Simulation summary

| Compound | Space group | Case | Functional | Volume [A^3/atom] | observed |
|---|---|---|---|---|---|
| AuSbSr | P6_3/mmc | - | optB88-vdW | 28.4 | volume 27.40 Å³/atom (diffraction) |
| Ag2BiCl6Tl | R3 | - | DFT (PBEsol) | 27.2 | - |
| Ga4AsSb3 | I-42m | - | B3PW91 | 27.5 | - |
| S2Se4Ti3 | P3m1 | -1% biaxial strain parallel to (0001) | DFT (LDA) | 18.7 | - |
| SrCa5Ge2O2 | I4/mmm | - | DFT (r2SCAN) | 21.6 | - |
| ordered In0.75Al0.25P0.5As0.5 | R3m | - | GFN1-xTB (tight binding) | 25.2 | - |
| W2SiP | P4mm | - | rVV10 | 14.4 | - |
| Al4As7In3 | R3m | - | DFT (PBEsol) | 25.0 | - |
| ordered SrS0.25Se0.75 | R-3m | - | DFT (PBEsol) | 28.9 | - |
| TiRhCu | I4mm | - | MACE-MPA-0 (machine-learned potential) | 14.1 | - |
| Ba2O4Ta | I4/mmm | P = 4 GPa | hybrid DFT (HSE06) | 15.5 | - |
| MoNTi | P4/nmm | - | DFT (PBEsol) | 11.6 | - |
| Au3FrS2 | P-3m1 | - | PET-MAD-S 1.6 (machine-learned potential) | 31.0 | - |
| ordered HgS0.5Te0.5 | Pmn2_1 | P = 1.5 GPa | PET-OMat-S (machine-learned potential) | 30.5 | - |
| PbSe5Sn4 | I4/m | P = 8 GPa | DFT (LDA) | 23.3 | - |
| Ba3PtO4 | I4/mmm | +1% biaxial strain in the (001) plane | DFT (r2SCAN) | 18.5 | - |